First-principles data

With HSE06+D3, we obtain for monoclinic ordered Hf₀.₂Zr₀.₈Se₂ (C2/m, monoclinic) a lattice parameter a of 14.22 Å, a b-axis lattice constant of 3.770 Å, a c of 14.48 Å, a theoretical density of 5.705 g/cm3, an average nearest-neighbor distance of 2.675 Å and a lattice parameter β (conventional cell) of 91.50 deg.
Calculations on As at the S position in tetragonal PtRh₂S₄ (I4₁/amd, tetragonal) (1 out of 16) with DFT-r2SCAN yield a lattice parameter a of 7.003 Å, a c of 9.867 Å, an average distance from the dopant site to its 4 nearest neighbors of 2.418 Å and an atomic volume change ΔΩ/Ω_0 of 0.897 %.
Calculations on trigonal ZrSn₂S₆ (P-31m, trigonal) with HSE06+D3 yield a lattice parameter a of 6.349 Å, a c of 6.119 Å, a theoretical density of 4.050 g/cm3, an average nearest-neighbor distance of 2.559 Å and a mean interlayer distance of 6.119 Å.
With DFT-HSE06, we obtain for N at the O position (next to 1 Ge and 2 Zr) in orthorhombic Zr₂TiGeO₈ (Cmmm, orthorhombic) (1 out of 32) a lattice parameter a of 6.562 Å, a b-axis lattice constant of 6.667 Å, a c of 6.211 Å, an average distance from the dopant site to its 3 nearest neighbors of 2.081 Å and an atomic volume change ΔΩ/Ω_0 of 0.488 %.
Calculations on Au substituting for Rh in IrRh3 (Pm-3m) (1 in 24) with DFT-r2SCAN yield a lattice parameter a of 3.821 Å, an average distance from the dopant site to its 12 nearest neighbors of 2.745 Å and an atomic volume change ΔΩ/Ω_0 of 0.793 %.
Calculations on Hf at the Zr position (13-fold site) in monoclinic Zr₅Ru (C2/m, monoclinic) (1 out of 30) with DFT-r2SCAN yield a lattice parameter a of 11.00 Å, a b-axis lattice constant of 3.317 Å, a c of 7.393 Å, an average distance from the dopant site to its 13 nearest neighbors of 3.184 Å and an atomic volume change ΔΩ/Ω_0 of -0.125 %.
Calculations on Mn at the Co position in tetragonal CoNi₂Ga₃ (P4/mmm, tetragonal) (1 out of 4) with DFT-r2SCAN yield a lattice parameter a of 2.922 Å, a c of 8.486 Å, an average distance from the dopant site to its 8 nearest neighbors of 2.573 Å and an atomic volume change ΔΩ/Ω_0 of 2.444 %.
Calculations on La substituting for Ba (site 1 of 3) in Ba6Ga2O (P21/c) (1 in 24) with DFT-r2SCAN yield a lattice parameter a of 7.750 Å, a b-axis lattice constant of 8.151 Å, a c of 13.38 Å, a mean nearest-neighbor distance d_NN of the dopant site of 2.273 Å and an atomic volume change ΔΩ/Ω_0 of -1.406 %.
Calculations on hexagonal ScPtNiGa (P-6m2, hexagonal) with DFT-r2SCAN yield a lattice parameter a of 4.163 Å, a c of 8.385 Å, a theoretical density of 9.721 g/cm3, an average nearest-neighbor distance of 2.568 Å and a smallest interatomic separation of 2.480 Å.
Calculations on Na substituting for Ca in Ca2CoSi2O7 (P-421m) (1 in 8) with DFT-r2SCAN yield a lattice parameter a of 7.810 Å, a c of 4.998 Å, an average distance from the dopant site to its 8 nearest neighbors of 2.695 Å and an atomic volume change ΔΩ/Ω_0 of -0.250 %.
Calculations on Ge at the Nb position in orthorhombic KNbO₃ (1 out of 8) with DFT-r2SCAN yield a lattice parameter a of 3.959 Å, a b-axis lattice constant of 5.650 Å, a c of 5.658 Å, an average distance from the dopant site to its 6 nearest neighbors of 1.957 Å and an atomic volume change ΔΩ/Ω_0 of -2.750 %.
Calculations on Mg at the Na position (site 1 of 2) in rhombohedral Na₂TlSbI₆ (R3, rhombohedral) (1 out of 8) with DFT-r2SCAN yield a lattice parameter a of 7.998 Å, a c of 22.44 Å, an average distance from the dopant site to its 6 nearest neighbors of 2.963 Å and an atomic volume change ΔΩ/Ω_0 of -0.527 %.
With DFT-HSE06, we obtain for P at the O position (site 2 of 2) in monoclinic Sr₅CaO₆ (C2/m, monoclinic) (1 out of 24) a lattice parameter a of 6.316 Å, a b-axis lattice constant of 10.90 Å, a c of 6.309 Å, an average distance from the dopant site to its 6 nearest neighbors of 2.795 Å and an atomic volume change ΔΩ/Ω_0 of 3.003 %.
Calculations on trigonal Hg₂ZnTe₃ (P3m1, trigonal) with DFT-r2SCAN yield a lattice parameter a of 4.536 Å, a c of 11.15 Å, a theoretical density of 7.098 g/cm3, an average nearest-neighbor distance of 2.746 Å and a smallest interatomic separation of 2.645 Å.
With DFT-r2SCAN, we obtain for I at the Se position (next to 3 Sn) in a sheet of Sn₃TeSe₈ (1 out of 24) a lattice parameter a of 7.771 Å, a thickness between the outermost atoms of 3.611 Å, an average distance from the dopant site to its 3 nearest neighbors of 3.142 Å and a relative change in area per atom of 1.042 %.
With DFT-r2SCAN, we obtain for Ti2NbRh3 (P4/mmm) a lattice parameter a of 2.942 Å and a c of 10.42 Å.
With r2SCAN+D3(BJ), we obtain for V substituting for Sn in HfZr2SnSe8 (P-3m1) (1 in 4) a lattice parameter a of 3.779 Å, a c of 24.51 Å, an average distance from the dopant site to its 6 nearest neighbors of 2.560 Å and an atomic volume change ΔΩ/Ω_0 of -1.581 %.
Calculations on S substituting for P in SrRhPF (P4/nmm) (1 in 8) with DFT-r2SCAN yield a lattice parameter a of 3.997 Å, a c of 8.767 Å, an average distance from the dopant site to its 4 nearest neighbors of 2.807 Å and an atomic volume change ΔΩ/Ω_0 of -0.170 %.
Calculations on triclinic Ir₃Zn₇ (P-1, triclinic) with DFT-r2SCAN yield a lattice parameter a of 3.850 Å, a b-axis lattice constant of 5.287 Å and a c of 7.105 Å.
Calculations on hexagonal ScCo₂ (P6₃/mmc, hexagonal) with DFT-r2SCAN yield a lattice parameter a of 4.847 Å, a c of 8.125 Å, a theoretical density of 6.541 g/cm3, an average nearest-neighbor distance of 2.568 Å and a smallest interatomic separation of 2.416 Å.
Calculations on C at the N position (site 1 of 5) in monoclinic Ga₇AlN₅P₃ (Pm, monoclinic) (1 out of 10) with DFT-r2SCAN yield a lattice parameter a of 5.698 Å, a b-axis lattice constant of 3.349 Å, a c of 12.00 Å, an average distance from the dopant site to its 4 nearest neighbors of 1.993 Å and an atomic volume change ΔΩ/Ω_0 of 0.046 %.
With DFT-r2SCAN, we obtain for Lu substituting for Au (next to 10 Au and 2 Sn) in Au5Sn (R32) (1 in 20) a lattice parameter a of 5.206 Å, a c of 14.39 Å, an average distance from the dopant site to its 12 nearest neighbors of 3.001 Å and an atomic volume change ΔΩ/Ω_0 of 1.836 %.
With DFT-r2SCAN, we obtain for Ge at the Al position in hexagonal NbAuAl (P-6m2, hexagonal) (1 out of 12) a lattice parameter a of 4.394 Å, a c of 3.023 Å, an average distance from the dopant site to its 3 nearest neighbors of 2.583 Å and an atomic volume change ΔΩ/Ω_0 of -0.102 %.
Calculations on modified spinel Mg₂SiO₄ with DFT-HSE06 yield a lattice parameter a of 5.697 Å, a b-axis lattice constant of 11.43 Å and a c of 8.251 Å. As measured, it has a = 5.692, b = 11.46, c = 8.253 Å (diffraction, on the paper's own axes).
With DFT-r2SCAN, we obtain for Si at the Al position in rhombohedral Al₆Ge₅ (R-3c, rhombohedral) (1 out of 24) a lattice parameter a of 11.46 Å, a c of 11.65 Å, an average distance from the dopant site to its 5 nearest neighbors of 2.546 Å and an atomic volume change ΔΩ/Ω_0 of -0.120 %.
With DFT-r2SCAN, we obtain for hexagonal CaLaPd₄Ge₂ (P-6m2, hexagonal) a lattice parameter a of 4.369 Å and a c of 9.735 Å.
With DFT-r2SCAN, we obtain for Mg at the Pd position (site 1 of 2) in TiAl3-type TaPd₃ (1 out of 27) a lattice parameter a of 3.913 Å, a c of 7.970 Å, an average distance from the dopant site to its 12 nearest neighbors of 2.799 Å and an atomic volume change ΔΩ/Ω_0 of 0.477 %.
Calculations on trigonal ZrTaSe₂Te₂ (P-3m1, trigonal) with r2SCAN+D3(BJ) yield a lattice parameter a of 3.735 Å and a c of 12.98 Å.
Calculations on Hf4CN3 (P4/mmm) with DFT-r2SCAN yield a lattice parameter a of 3.221 Å, a c of 9.110 Å, a theoretical density of 13.49 g/cm3, an average nearest-neighbor distance of 2.253 Å and a smallest interatomic separation of 2.244 Å.
Calculations on tetragonal Ti₃Sn (I4/mmm, tetragonal) with DFT-r2SCAN yield a lattice parameter a of 4.042 Å and a c of 8.786 Å.
Calculations on tetragonal Ca₂Mn₃NiAs₄ (P-4m2, tetragonal) with DFT-r2SCAN yield a lattice parameter a of 4.505 Å, a c of 9.536 Å, a theoretical density of 5.176 g/cm3, an average nearest-neighbor distance of 2.661 Å and a mean Mn–neighbor distance (4 nearest neighbors) of 2.508 Å.
With DFT-r2SCAN, we obtain for Rb2OsCl4Br2 (I4/mmm) a lattice parameter a of 7.179 Å, a c of 10.16 Å, a theoretical density of 4.202 g/cm3, an average nearest-neighbor distance of 2.654 Å and a smallest interatomic separation of 2.341 Å.